First-principles data

Crystal; Space group; System; Functional; Result; measured
In1 O3 Sb1; Pnma, no. 62; -; r2SCAN+rVV10; E_form -1.57 eV atom⁻¹; -
Cu3 In5 La4; P-6m2, no. 187; -; PBEsol; "ρ 7.41 g cm⁻³; energy above the convex hull of competing phases 57 meV per atom; DOS at the Fermi level 0.99 per eV per atom"; -
P1 S4 Sc1; P2_1/c, no. 14; scheme: MBD-FI, parts: chains; HSE06+TS (on r2SCAN+rVV10's structures); interchain binding energy (HSE06+TS) 186 meV/Å; -
Sr3IrO5; C2/c; -; HSE06; volume per atom 14.7 Å3/atom; -
Be2 Co3 V1; Cmcm, no. 63; -; r2SCAN; "site magnetic moment (max.) 0.64 μ_B; saturation magnetization 0.01 T; absolute value of the spin polarization at EF 25 %"; -
Y6RhO12; R-3; -; HSE06; computed direct band gap 1.44 eV; -
As1 Fe2; P4/nmm, no. 129; -; r2SCAN+rVV10; volume per atom 13.8 Å3/atom; volume = 13.10 Å³/atom (diffraction)
Mn4 Nb7 Pd2; C2/m, no. 12; -; r2SCAN; bulk elastic modulus 160 GPa; -
Ge2 O6 Ta1; C2/c, no. 15; -; r2SCAN; net magnetization 0.00 μB/atom; -
CrHf3N5; Cmc21; -; r2SCAN; volume per atom 11.3 Å3/atom; -
As1 Pa2 S1; P4/mmm, no. 123; -; r2SCAN; "ρ 10.40 g cm⁻³; crystal binding energy relative to isolated atoms 6.08 eV atom⁻¹; DOS at the Fermi level 1.293 per eV per atom"; -
Zn2Sn2As3P; C2; -; r2SCAN+rVV10; volume per atom 24.3 Å3/atom; -
K2 Li1 O9 Sb3; C2/c, no. 15; -; r2SCAN; net magnetization 0.00 μB/atom; -
Cr1 Hf3 N3; P4/mmm, no. 123; -; r2SCAN; "ρ 12.45 g cm⁻³; energy above the convex hull of competing phases 29 meV per atom; crystal binding energy relative to isolated atoms 6.89 eV atom⁻¹; DOS at the Fermi level 0.23 per eV per atom"; -
Al1 B3 C3; P2_1/c, no. 14; -; r2SCAN; bulk elastic modulus 118 GPa; -
Ti4Mn2Ge5; Ibam; -; r2SCAN; net magnetization 0.00 μB/atom; -
F6 Fe1 Mo1; R-3, no. 148; (0001) face; r2SCAN+U; surface formation energy 0.98 J/m²; -
Bi1 Fe1 O3; Pc, no. 7; -; r2SCAN+U; computed band gap Eg 2.05 eV; -
La3 Sb1 Si3; Cmcm, no. 63; -; r2SCAN; E_form -0.94 eV atom⁻¹; -
Fe1 Li2 O12 P4; Pnna, no. 52; -; HSE06; volume per atom 12.2 Å3/atom; -
InAl2TiO6; Pnnm; -; r2SCAN+U; "ρ 3.97 g cm⁻³; energy above the convex hull of competing phases 136 meV per atom"; -
beta-Li3PO4; -; -; G0W0 from r2SCAN, before the exciton; computed G0W0 band gap without excitonic effects 9.90 eV; -
NaSrMgBiSe; P4/nmm; (110) surface; r2SCAN+rVV10; surface formation energy 0.58 J/m²; -
Ca1 Mn1 O5 Si1; C2/c, no. 15; -; r2SCAN; computed direct band gap 2.11 eV; -